DFT results

PdNi3Ge2Si2 (Pm), -1% uniaxial strain along [100] by DFT (PBEsol) -> density of states within about 0.2 eV of the Fermi level 0.300 states/eV per atom
CsI6RbZr (F-43m) by DFT (PBEsol) (remark: doubtful) -> mean electron effective mass 0.94 m_e
HfTi2 (C2/m), -1.2% uniaxial strain along [001] by PET-OMat-S (machine-learned potential) -> energy relative to the unstrained cell 1.157 meV/atom, uniaxial stress, positive in tension -1.476 GPa
Al3InMg3O12Sc2 (Cm), +1.5% biaxial strain in the (001) plane by B3LYP -> calculated smallest direct gap 5.774 eV
Al2InN6Y3 (Cm) by WC -> calculated band gap 1.34 eV
GeSi3 (P3m1) by PET-OMat-S (machine-learned potential) (remark: without LO-TO splitting) -> highest zone-center phonon frequency 483 cm-1; vs experiment: Si0.75Ge0.25 (diamond-type random alloy, Fd-3m): highest zone-centre phonon = 502 cm⁻¹ (film, 300 K, Raman scattering)
BiInTe (P3m1) by PBE+D3 (remark: doubtful: it includes the strain energy of another functional's geometry) -> formation energy -0.11 eV/atom
AlIrPt (P3m1), on the lattice of PtCuAl by DFT (PBEsol) -> density of states within about 0.2 eV of the Fermi level 0.360 states/eV per atom, mean Fermi velocity 7.189 10⁵ m/s
SSeSn (P3m1), on the lattice of ZrSSe by HSE06@PBE -> calculated smallest direct gap 2.137 eV
Ag (Fm-3m) by MACE-MPA-0 (machine-learned potential) -> volume 18.0 Å³/atom; vs experiment: volume = 17.05 Å³/atom (293 K, diffraction)
Ge2NbSi2W (Amm2) by DFT (PBE) -> volume 15.1 Å³/atom
V2TaNbO8 (Imm2), -2.4% uniaxial strain along [010], other dimensions held by DFT (PBE) -> net magnetic moment 0.33 μB/atom
AgCo (R-3m) by vdW-DF2 (remark: doubtful: it includes the strain energy of another functional's geometry) -> formation energy 0.51 eV/atom
Mo3Ta2W (Amm2), +2.25% shear strain between [001] and [100] by r2SCAN+rVV10 -> density of states within about 0.2 eV of the Fermi level 0.480 states/eV per atom
AsGa3Sb2 (Imm2), +1% uniaxial strain along [010] by DFT (PBEsol) -> calculated band gap 0.00 eV
CdS3Zn2 (R3), -2% biaxial strain in the (0001) plane by PET-MAD-S 1.6 (machine-learned potential) -> energy relative to the unstrained cell 6.814 meV/atom, mean in-plane stress, positive in tension -2.550 GPa